Fe9Zr2Hf (R-3m)
functional: r²SCAN
calculated band gap: 0.00 eV

InNa3S3 (C2/c)
functional: DD-r2SCANH with spin-orbit coupling
calculated band gap: 4.43 eV

CdBa2Br6 (P2_1/c)
functional: HSE06
calculated band gap: 4.65 eV

TcLi2I6 (R-3)
functional: HSE06
calculated band gap: 1.80 eV

CaCs4Br6 (R-3c)
functional: HSE06
calculated band gap: 5.55 eV

AuAgTeSe3 (P2_1/m)
functional: HSE06
calculated band gap: 0.23 eV

SiS2 (P2_1/c)
functional: HSE06
calculated band gap: 4.07 eV

Ag24RhP7Te32 (P1)
functional: HSE06
calculated band gap: 0.52 eV

Ga3Al(NO2)4(NO3)16 (I-4), no spin
functional: HSE06+D3
calculated band gap: 3.83 eV

MoNbO4 (Cmmm)
functional: r²SCAN
calculated band gap: 0.00 eV

CuGa3As2Te2 (P-4m2)
functional: r2SCAN+rVV10
calculated band gap: 0.40 eV

AgZn16Si15O48 (P1)
functional: HSE06
calculated band gap: 1.76 eV

TiLuO3Br (C2/m)
functional: DD-r2SCANH with spin-orbit coupling
calculated band gap: 4.76 eV

Gd3InO6 (Ia-3)
functional: HSE06
calculated band gap: 3.67 eV

Bi2SiO5 (Cmc21)
functional: DD-r2SCANH with spin-orbit coupling
calculated band gap: 4.48 eV

BeGdCsTe3 (Cmcm)
functional: HSE06
calculated band gap: 2.06 eV

rock-salt MgSe (Fm-3m)
functional: an optimally tuned hybrid with spin-orbit coupling
calculated band gap: 3.19 eV
experiment: MgSe (zincblende, F-43m): band gap = 4.0 eV

umangite (Cu3Se2)
functional: r²SCAN
calculated band gap: 0.00 eV

ZnHg2S3 (Cc)
functional: HSE06
calculated band gap: 1.20 eV

Ge3Se2S (C2/m)
functional: HSE06+D3
calculated band gap: 0.00 eV

Sn23TiGe8Te32 (Cm)
functional: HSE06
calculated band gap: 0.35 eV

Hf8Ge(CN2)3N10 (P-3m1)
functional: r2SCANh
calculated band gap: 2.84 eV

Al7CrTa16O48 (Fmmm)
functional: r²SCAN
calculated band gap: 0.51 eV

SnSr2O4 (P4_2/ncm)
functional: DD-r2SCANH with spin-orbit coupling
calculated band gap: 5.95 eV
experiment: SnSr2O4 (Cmce): optical gap = 4.6 eV (roughly, at an unstated temperature, by optical absorption)